PET-OMat-S (machine-learned potential) gives MoNb (#65) a lowest zone-center optical phonon frequency (negative if imaginary) of 181.4 cm⁻¹.
SevenNet-l3i5 (machine-learned potential) gives AsGa2P (#160) (lattice fixed to that of In2PAs) (remark: without LO-TO splitting) a top zone-centre optical mode of 249 cm⁻¹.
GGA-PBEsol gives Co2GeIr2Si3 (#6) (lattice fixed to that of Co2Ni2GeSi3) a mean nearest-neighbour distance of 2.258 Å and a mean bond length between the Ir site and its 10 nearest neighbours of 2.538 Å.
r2SCAN meta-GGA predicts that SiO2 (Cmcm) (+0.5% biaxial strain in the (100) plane) (remark: doubtful) has a directional harmonic mean hole mass ⟨1/m_h*⟩⁻¹ of 1.851 m₀.
r2SCAN meta-GGA predicts that a 2D sheet of Sb2SeTe2 has a computed band gap of 0.97 eV.
SevenNet-0 (machine-learned potential) gives N2OSiTi (#8) (remark: without LO-TO splitting) a top zone-centre optical mode of 997 cm⁻¹.
PET-OMat-S (machine-learned potential) gives AlLa2O6Ru (#123) a lowest zone-center optical phonon frequency (negative if imaginary) of -72.42 cm⁻¹.
optB88-vdW predicts that CdHgTe3Zn (#156) (biaxially strained by -1.2% in the (0001) plane) (remark: doubtful: the gap is so narrow that the bands may be crossed or inverted) has a computed E_g (direct) of 0.045 eV.
GGA-PBE predicts that LuO3Y (#156) (lattice fixed to that of LaLuO3) (remark: doubtful) has a mean nearest-neighbour distance of 2.313 Å.
r2SCAN meta-GGA gives Al6Cu2Ru (#69) (remark: doubtful) an electronic density of states near the Fermi level (within about 0.4 eV) of 0.431 states/eV per atom.
HSE06 hybrid DFT predicts that CaLa2Se4 (I-42d) has a computed band gap of 2.66 eV.
GGA-PBE predicts that GeTiO4 (Cmmm) (remark: without LO-TO splitting) has a top zone-centre optical mode of 772 cm⁻¹.
GGA-PBEsol gives AuMn2Zn (#123) an electronic density of states near the Fermi level (within about 0.4 eV) of 0.667 states/eV per atom and a maximum local spin moment of 3.482 Bohr magnetons.
r2SCAN+rVV10 predicts that tungstenite (tungsten(IV) sulfide) (#194) has a mean atomic volume of 18.1 Å3/atom. Experimentally, it has a volume of 17.68 Å³/atom (diffraction).
r2SCAN meta-GGA gives IrCu6Al (R-3m) (-3% biaxial strain in the (0001) plane) a cell length a of 3.969 Å, a cell length c of 20.74 Å, a volumetric mass density of 10.57 g cm⁻³, a mean nearest-neighbour distance of 2.432 Å, a shortest Ir–neighbor distance in the first coordination shell of 2.487 Å and a longest Ir–X distance (X = first-shell neighbor) of 2.857 Å.
PET-MAD-S 1.6+D3(BJ) (machine-learned potential) gives InGaAl2Se6 (Cm) (-1.2% biaxial strain in the (001) plane) a mean atomic volume of 26.7 Å3/atom.